With r2SCAN-L, we obtain for Pb$_2$H$_6$Zn in P2$_1$/c, #14 a hole effective mass (harmonic mean over directions) of 0.455 m_e.
Calculations on C$_7$H$_6$FN$_3$O$_4$S$_2$ in P1, #1 with rVV10 (remark: doubtful) yield a hole effective mass (harmonic mean over directions) of 5.687 m_e.
Calculations on CsNa2TaTeSe3 in Cm with DFT (r2SCAN) yield a hole effective mass (harmonic mean over directions) of 1.049 m_e.
Calculations on ordered PbMg$_{0.5}$Zn$_{0.5}$Se$_2$ in Pm, #6 (on the lattice of Pb2CdZnSe4) with DFT-PBEsol yield a hole effective mass (harmonic mean over directions) of 0.608 m_e.
With DFT (LDA), we obtain for ScInS$_2$ in P6$_3$/mmc, #194 (-0.5% biaxial strain in the (10-10) plane) a hole effective mass (harmonic mean over directions) of 0.279 m_e.
With DFT (r2SCAN), we obtain for Au$_2$SiSe$_2$S in Cmc2$_1$, #36 a hole effective mass (harmonic mean over directions) of 0.833 m_e.
Calculations on CuAgZnBr$_4$ in P1, #1 (P1 order with 67% unlike pairs) with DFT (LDA) (remark: doubtful) yield a hole effective mass (harmonic mean over directions) of 1.488 m_e.
Calculations on CdZn$_6$Se$_7$ in R3m, #160 with DFT (r2SCAN) yield a hole effective mass (harmonic mean over directions) of 0.442 m_e, a Hill-averaged shear modulus G$_H$ of 26.74 GPa, a Hill Young's modulus E$_H$ of 70.22 GPa, a C11 of 103.9 GPa and a C12 of 43.38 GPa.
Calculations on C$_6$H$_6$N$_4$O$_2$ in P$\bar{1}$, #2 (+2% biaxial strain in the (100) plane, other dimensions held) with rVV10 (remark: doubtful) yield a hole effective mass (harmonic mean over directions) of 4.849 m_e.
With SCAN, we obtain for BaSrCa$_2$As$_2$O in I4mm, #107 a hole effective mass (harmonic mean over directions) of 0.323 m_e.
Calculations on Zn3TlInSe6 in R3 with DFT-PBEsol yield a hole effective mass (harmonic mean over directions) of 0.146 m_e.
In the lab, unstrained Bi2O2Se (I4/mmm) shows a hole mass of 2.41 m_e (single crystal, longitudinal, ARPES). With DFT-PBEsol, we obtain for bismuth oxyselenide in I4/mmm, #139 (+0.75% uniaxial strain along [100]) a hole effective mass (harmonic mean over directions) of 0.465 m_e, a strain energy E$_s$ of 0.365 meV/atom and a uniaxial stress (+ tensile, − compressive) of 0.906 GPa.
Calculations on Na$_2$AgPS$_4$ in I$\bar{4}$, #82 with DFT (r2SCAN) yield a hole effective mass (harmonic mean over directions) of 0.965 m_e.
Calculations on C$_6$H$_{10}$Br$_2$HgN$_2$S$_4$ in P$\bar{1}$, #2 with r2SCAN+D3(BJ) (remark: doubtful) yield a hole effective mass (harmonic mean over directions) of 2.812 m_e.
Calculations on CH$_8$N$_4$O$_4$Se in P$\bar{1}$, #2 (on the lattice of CH8N4O4S) with vdW-DF2 (remark: doubtful) yield a hole effective mass (harmonic mean over directions) of 4.931 m_e.
Calculations on Al5As2Sb3 in R3m with r2SCAN+D3(BJ) yield a hole effective mass (harmonic mean over directions) of 0.234 m_e.
With DFT (r2SCAN), we obtain for ordered FrNa$_{0.5}$Li$_{0.5}$Te in P$\bar{4}$m2, #115 a hole effective mass (harmonic mean over directions) of 0.858 m_e.
With DFT (r2SCAN), we obtain for Zn$_2$CdPb$_4$STe$_6$ in Cm, #8 (on the lattice of Zn2CdHg4STe6) a hole effective mass (harmonic mean over directions) of 0.608 m_e.
Calculations on TlMnBr3 in Pm-3m with DFT-PBEsol yield a hole effective mass (harmonic mean over directions) of 0.705 m_e and a largest local magnetic moment (spin contribution) of 4.219 Bohr magnetons.
Calculations on Ti$_3$Pt$_2$NiSi$_3$ in Imm2, #44 with DFT-PBEsol yield a hole effective mass (harmonic mean over directions) of 1.388 m_e.
With DFT (r2SCAN), we obtain for BaSiP$_2$O$_8$ in C2/m, #12 (remark: doubtful) a hole effective mass (harmonic mean over directions) of 2.066 m_e.
With r2SCAN+D3(BJ), we obtain for C$_4$OS$_5$ in Pc, #7 a hole effective mass (harmonic mean over directions) of 1.902 m_e.
With rVV10, we obtain for C$_6$H$_{14}$N$_2$Te$_{10}$ in P$\bar{1}$, #2 a hole effective mass (harmonic mean over directions) of 1.149 m_e, a Hill-averaged shear modulus G$_H$ of 7.07 GPa, a Hill Young's modulus E$_H$ of 18.31 GPa and a Hill-averaged Poisson ratio of 0.295.
With DFT (LDA), we obtain for C$_5$H$_8$NO$_3$PS in P2$_1$/c, #14 (remark: doubtful) a hole effective mass (harmonic mean over directions) of 4.693 m_e.